CaAl2Se3S [Ccc2]
functional: PBEsol
incompressibility: 39 GPa

InAl3SbAs3 [P3m1], -3% biaxial strain in the (10-10) plane
functional: PBEsol
calculated min. direct gap: 0.230 eV

tetragonal Pd<sub>4</sub>PtAg<sub>4</sub> [No. 139], uniaxial ε_[001] = +2%, ε<sub>⊥</sub> = 0
functional: EAM (force field)
remark: without LO-TO splitting
maximum zone-center phonon frequency (no LO-TO splitting): 172 1/cm

cubic VRhGe [No. 216]
functional: PET-OMat-S (machine-learned potential)
ΔE<sub>f</sub>: -0.4 eV atom⁻¹

tetragonal MoZn<sub>2</sub>Al [No. 123]
functional: HSE06
ΔE<sub>f</sub>: -0.1 eV atom⁻¹

orthorhombic CsAuMgTe<sub>2</sub> [No. 67], +1.5% (010) biaxial strain
functional: HSE06
lowest Γ-point phonon frequency excluding acoustic modes (imaginary reported as negative): 18.49 1/cm

cubic SrCaAlNbO<sub>6</sub> [No. 216]
functional: PBEsol
volume per atom: 11 A^3/atom

orthorhombic Hf<sub>2</sub>MoN [No. 71]
functional: PBEsol
density of states within about 0.2 eV of the Fermi energy: 0.645 states/eV per atom
mean carrier speed at the Fermi energy: 3.090 10⁵ m/s

orthorhombic K<sub>2</sub>AuBr<sub>2</sub>Cl<sub>2</sub> [No. 65], -1.5% (001) biaxial strain
functional: optB86b-vdW
density of states within about 0.2 eV of the Fermi energy: 0.409 states/eV per atom
strain energy: 1.942 meV per atom
mean in-plane stress (negative in compression): -0.630 GPa

Nowotny–Juza LiZnN
functional: r2SCAN
volume per atom: 10 A^3/atom
experiment: volume = 9.67 Å³/atom (diffraction)

tetragonal CaMgSe<sub>2</sub> [No. 123], -1.5% biaxial strain parallel to (100), zero out-of-plane strain
functional: PBEsol+D3
calculated VBM–CBM gap: 1.3 eV

orthorhombic ordered Ti<sub>0.75</sub>Hf<sub>0.25</sub> [No. 38], in the unit cell of Ti<sub>3</sub>Nb
functional: SCAN
calculated VBM–CBM gap: 0.0 eV